Computed values

| Formula | Symmetry | System | Method | Remark | Result | experimental value |
|---|---|---|---|---|---|---|
| Ti3CoS6 | R-3 | (11-20) surface, 8.6 Å film | DFT (PBEsol) | - | work function 5.40 eV | - |
| CsLi2Sb | Pmmn | neutral Sb vacancy, 32-atom cell | optPBE-vdW | doubtful: the moment doesn't fit the electron count, so bands are partly filled on this k-mesh | net spin moment of the cell 0.508 μB; largest spin moment on one atom 0.006 μB | - |
| In2GaTe3(110) surface | I4/mmm | 6.1 Å slab | DFT (PBEsol) | doubtful | density of states within about 0.2 eV of the Fermi level 0.361 states/eV per atom | - |
| In5Ga3Se4S4 | P1 | I substituting for Se (site 2 of 4), 1 in 8 | HSE06+D3(BJ) | - | calculated widest gap near the Fermi level 1.130 eV; calculated gap between filled and empty levels 0.000 eV | - |
| half-Heusler MgNiSb | - | Cd substitutional on Mg, 1/8 substitution | rSCAN | - | density of states within about 0.4 eV of the Fermi level 0.455 states/eV per atom | - |
| GdFe2 | Fd-3m | neutral Gd vacancy, 24-atom cell | DFT (PBEsol) | - | density of states within about 0.4 eV of the Fermi level 1.195 states/eV per atom; spin polarisation near the Fermi level -30.00 %; net spin moment of the cell 75.68 μB; largest spin moment on one atom 6.775 μB | - |
| Mn2Fe3Pd3Ni2 | P4mm | (110) surface, 3.8 Å film | HSEsol | not the ground state | magnetic moment 2.16 μB/atom | - |
| NbWSi3C5 | P3m1 | neutral interstitial Cu, 40-atom supercell, referenced to the pure elements | r2SCAN meta-GGA | doubtful: the cells may differ in a second way, such as a distortion that only some of them made, so their differences needn't come from the stated change | formation energy 1.06 eV | - |
| Ir5ZnAl4 | P4/mmm | - | r2SCAN+D3(BJ) | - | density of states within about 0.2 eV of the Fermi level 0.118 states/eV per atom | - |
| CrRu2 | C2/m | - | v2-sregTM | - | calculated band gap 0.00 eV | - |
| Al4AsSb3 | I-42m | neutral Sb vacancy (site 3 of 3), 32-atom supercell, referenced to the pure elements | PET-OMat-S+D3(BJ) (machine-learned potential) | - | formation energy 3.35 eV | - |
| SrAg2SiSSe3 | P1 | - | HSE06 hybrid DFT | - | calculated widest gap near the Fermi level 1.177 eV; calculated gap between filled and empty levels 1.177 eV | - |
| C15 NbCr2 | - | - | r2SCAN meta-GGA | - | formation energy 0.15 eV/atom | formation enthalpy = -5 kcal/mol (298 K) |
| Y3ScO | Pm-3m | neutral interstitial Sc, 35 atoms per supercell | r2SCAN meta-GGA | - | largest shift of a host atom 0.645 Å | - |
| InGa2As2Sb | P1 | - | r2SCAN meta-GGA | - | bulk modulus 60 GPa | - |
| HfTiW14 | Cmmm | neutral Hf-on-W antisite defect (site 1 of 6), 32 atoms per supercell | HSE06 hybrid DFT | - | density of states within about 0.4 eV of the Fermi level 0.460 states/eV per atom | - |
| PbSn2S3 | P-1 | neutral S vacancy (site 1 of 3), 36-atom supercell, referenced to the pure elements | HSE06 hybrid DFT | doubtful: it includes the strain energy of another functional's geometry | formation energy 2.00 eV | - |
| Te2O3F2 | P-1 | sheet, 1 layer | DFT-LDA | - | ionization potential 7.57 eV | - |
| Co2IrNi3GeSi5 | Pmm2 | - | MACE-MPA-0 (machine-learned potential) | - | elastic Debye temperature 372.3 K | - |
| Mn2Cr3GaS8 | R-3m | neutral Cr-on-Mn antisite, 28-atom cell, from the pure elements | TM | doubtful: it includes the strain energy of another functional's geometry | formation energy 0.85 eV | - |
| HfNb2WC3 | R3m | Mo substitutional on Nb (3-fold site), 1/14 substitution | r2SCAN meta-GGA | - | substitution energy 0.47 eV | - |
| AuCuF6 | P21/c | - | DFT (PBEsol) | doubtful: the gap is so narrow that the bands may be crossed or inverted | calculated band gap 0.10 eV | - |
| ZrPtNi4 | F-43m | - | EAM (force field) | - | bulk modulus 190 GPa | - |
| Sc4CSeS2 | I4/mmm | - | PET-OMat-S (machine-learned potential) | - | bulk modulus 99 GPa | - |
| Ta2W3S10 | Cm | - | rVV10 | - | volume 19.0 Å³/atom | - |
| Ca2Pt3AlGe4 | P-4m2 | neutral Pt vacancy (5-fold site), 30-atom supercell, referenced to the pure elements | r2SCAN meta-GGA | - | formation energy 1.87 eV | - |
| YNbO4 | P2/c | Zr substitutional on Nb, 1/4 substitution | PBE0 | - | calculated widest gap near the Fermi level 4.260 eV; calculated gap between filled and empty levels 1.175 eV; net spin moment of the cell 1 μB; largest spin moment on one atom 0.359 μB | undoped YNbO4 (monoclinic fergusonite, C2/c): band gap = 4.55 eV (powder, UV-vis diffuse reflectance) |
| LaSc2Al3(110) surface | P4/mmm | 7.3 Å slab | r2SCAN+SOC | - | calculated band gap 0.00 eV | - |
| rock salt SnTe | - | Cr substitutional on Sn, 1/16 substitution | DFT (PBEsol) | - | substitution energy 1.37 eV | - |
| Mg2MnCl6 | - | 2D sheet | vdW-DF-cx | - | electron affinity 4.57 eV | - |
| HfZrFe4 | F-43m | - | DFT-LDA | - | density of states within about 0.4 eV of the Fermi level 1.045 states/eV per atom; spin polarisation near the Fermi level -16.58 %; largest spin moment on one atom 1.717 μB | - |
| Hg3Zn2Se2Te3(010) surface | Cm | 4.3 Å slab | r2SCAN meta-GGA | - | electron affinity 3.59 eV | - |